DFT results

We ran r²SCAN on a S dopant on an O site in Ca4IrO6 (R-3c) (1 in every 24 substituted) and found that its a-axis length is 9.443 Å, its c is 11.26 Å, its average nearest-neighbor distance at the doped site is 2.313 Å and its relative change in volume per atom is 3.124 %.
When a neutral O vacancy (site 3 of 5) in Ca2VMnO7 (Cm) (33-atom cell) is calculated with HSE, the theoretical largest gap near E_F is 2.986 eV, the theoretical HOMO-LUMO gap is 2.986 eV, the total spin magnetic moment of the cell is 8 Bohr magnetons and the highest spin moment of any atom is 2.471 Bohr magnetons.
When GaS (Cm) is calculated with DFT-LDA, the theoretical bandgap is 1.28 eV. As measured, GaS (P63/mmc) has a band gap of 2.5 eV.
When Al4SnSiTe2 (I-4) is calculated with r²SCAN, the ΔH_f is -0.17 eV atom⁻¹.
When an As dopant on a Si site in Ti2VSi2 (P4/mbm) (1 in every 12 substituted) is calculated with MS-B86bl, the average DOS within approximately ±0.4 eV of the Fermi level is 0.560 states/eV per atom.
When YMn6Ge6 (P6/mmm) is calculated with PBEsol+SOC, the magnetization M is 0.89 μB per atom.
When a (100)-oriented film of Ni3Ge (thickness ~9 Å, Ru replacing the outermost Ni atoms) is calculated with GGA-PBEsol, the mean nearest-neighbour distance is 2.465 Å, the height difference Δz between the highest and lowest atoms is 8.315 Å and the shortest interatomic distance between a substituted site and the remainder of the film is 2.464 Å.
We ran r²SCAN on KRbReBr6 (F-43m) (remark: not the ground state; doubtful) and found that its electron band mass is 1.40 m0.
When TiFe2Al5 (I4/mmm) is calculated with r²SCAN, the mean atomic volume is 14.1 A^3/atom.
We ran vdW-DF on Pd substituting for Cu (next to 4 Ag and 8 Cu) in AgCu3 (C2/m) (8.33% Pd) and found that its average DOS within approximately ±0.4 eV of the Fermi level is 0.298 states/eV per atom.
We ran LDA+U on the (11-20) face of LiNbO3-type MgTiO3 (slab thickness = 10.1 Å) and found that its IP is 7.03 eV.
When Ge substituting for Pt in Pt3In2 (P63/mmc) (1 in 24) is calculated with r²SCAN, the a-axis length is 5.606 Å, the c is 14.12 Å, the doped-site bond distance d_avg, averaged over the 11 nearest neighbours is 2.987 Å and the relative change in volume per atom is 1.829 %.
When SrPbCa2Zn2S6 (Amm2) is calculated with GGA-PBEsol (remark: doubtful), the directionally averaged hole effective mass (harmonic mean) is 0.939 m0.
When the (11-20) face of BaAu3Si (R3m) (slab thickness = 13.5 Å) is calculated with r²SCAN (remark: doubtful: the cells may differ in a second way, such as a distortion that only some of them made, so their differences needn't come from the stated change), the E_surf is 0.80 J/m^2.
When the neutral N vacancy in Sc2TiZnN (P4/mmm) (30-atom cell, chemical potentials of the pure elements) is calculated with SevenNet-l3i5 (machine-learned potential), the E_form is 3.68 eV.
We ran r²SCAN on a neutral Ca antisite on the Al site (site 2 of 4) in ordered Ba0.25Ca0.75Al2 (P3m1) (cell size N_atoms = 36) and found that its average outward displacement of the defect's nearest neighbors is 0.124 Å and its maximum displacement of a host atom from its unrelaxed position is 0.144 Å.
When the neutral P vacancy (site 1 of 3) in Al7P6As (Imm2) (28-atom cell, chemical potentials of the pure elements) is calculated with DFT-LDA (remark: doubtful: it includes the strain energy of another functional's geometry), the E_form is 4.08 eV.
We ran r2SCAN+rVV10 on a neutral S interstitial in NiNb2S6 (C2/m) (cell size N_atoms = 27) and found that its average DOS within approximately ±0.4 eV of the Fermi level is 0.205 states/eV per atom.
We ran r2SCAN-L on a Hg dopant on a Zn site (next to 2 Se and 2 Te) in Zn4SSe2Te (Amm2) (1 in every 16 substituted) (remark: doubtful: it includes the strain energy of another functional's geometry) and found that its substitutional energy is 1.57 eV.
We ran HSE on the neutral Mn vacancy in YMnC2 (P6_3/mmc) (cell size N_atoms = 32) and found that its average DOS within approximately ±0.4 eV of the Fermi level is 0.208 states/eV per atom, its spin polarization near E_F is -28.05 %, its total spin magnetic moment of the cell is 22.72 Bohr magnetons and its highest spin moment of any atom is 3.507 Bohr magnetons.
When a neutral O interstitial in Hf2MoPt (P4/mmm) (32-atom cell, chemical potentials of the pure elements) is calculated with GGA-PBEsol, the E_form is -1.54 eV.
When Pu2O3 (P-3m1) is calculated with HSE12s, the highest spin moment of any atom is 4.253 Bohr magnetons. Measurements on it find an ordered moment of 0.6 μB (for Pu, below 19 K, by neutron diffraction, on a polycrystal).
We ran PBEsol+DMFT on a F dopant on a Cl site (1-fold site) in Rb2PdHg2Cl8 (C2/m) (1 in every 16 substituted) and found that its highest long-lived on-site d-electron moment in the paramagnetic (PM) phase is 0.028 Bohr magnetons and its largest instantaneous d-electron local moment is 0.807 Bohr magnetons.
We ran r2SCAN+rVV10 on As substituting for Se (site 3 of 3) in a sheet of In8Te2Se3S3 (1 in 6) (remark: doubtful) and found that its workfunction is 5.72 eV.